Calculated properties

Au3AgIn (space group P3m1), neutral Au vacancy (next to 3 Ag, 6 Au and 2 In), 30 atoms per supercell by DFT-PBEsol (remark: doubtful) => DOS near E_F (about ±0.4 eV) 0.297 states/eV per atom
beta-TaNO (space group P21/c), (001) surface, 10.1 Å film by HSEsol => theoretical minimum direct energy gap 2.861 eV [experimental value: bulk TaNO (P21/c): smallest direct gap 2.67 eV (powder, optical)]
NbBiCl (space group P3m1), freestanding sheet, 1L by DFT (LDA) (remark: doubtful: it includes the strain energy of another functional's geometry) => formation energy -0.56 eV/atom
PtTe (space group R-3m) by DFT-PBEsol => DOS near E_F (about ±0.2 eV) 0.462 states/eV per atom, avg. Fermi velocity v_F 8.233 10⁵ m/s
magnesium oxide, (001)-cut slab, ~8 Å thick, outermost O replaced by Se by DFT (LDA) => mean nearest-neighbor separation 2.348 Å, separation of the outermost nuclei along the surface normal 10.64 Å, distance from a substituent to the closest unsubstituted atom of the slab 2.711 Å
ordered Hf0.5Ti0.5GeSi (space group F222), (110) face, 10.9 Å thick film by DFT-r2SCAN => DOS near E_F (about ±0.2 eV) 0.438 states/eV per atom
copper gallium sulfide (space group P3m1) by DFT-PBEsol => mean atomic volume 18.5 A^3/atom [experimental value: CuGaS2 (I-42d): volume 18.75 Å³/atom (diffraction)]
TaNbC2 (space group P-3m1), (10-10) surface, 16.2 Å film by r²SCAN+SOC (remark: doubtful: it includes the strain energy of another functional's geometry) => surface energy 2.15 J/m2